Computed values

MgPrGa in P-62m | GGA-PBEsol | lattice constant a 7.335 Å | lattice constant c 4.489 Å | density 5.595 g/cm³ | mean distance to the nearest neighbour 2.934 Å | shortest distance between two atoms 2.838 Å; vs experiment: a = 7.479, c = 4.531 Å (diffraction)
WRh2 in P2_1/m | r²SCAN | lattice constant a 2.755 Å | lattice constant b 4.376 Å | lattice constant c 7.228 Å | density 15.12 g/cm³ | mean distance to the nearest neighbour 2.693 Å | mean distance from W to its 12 nearest neighbours 2.721 Å
Ti2PtPdGa2 in P-6m2, Pb substituting for Ga (next to 3 Pd, 2 Pt and 6 Ti), 1 in 12 | r²SCAN | lattice constant a 4.405 Å | lattice constant c 5.517 Å | mean distance from the doped site to its 11 nearest neighbours 2.872 Å | change in volume per atom 2.122 %
Sn2Ge7Si7 in Pm, arsenic on the tin site (As_Sn) (next to 3 Ge and 1 Si), 1 out of 4 | r²SCAN | lattice constant a 6.947 Å | lattice constant b 3.968 Å | lattice constant c 13.12 Å | mean distance from the doped site to its 4 nearest neighbours 2.504 Å | change in volume per atom -1.206 %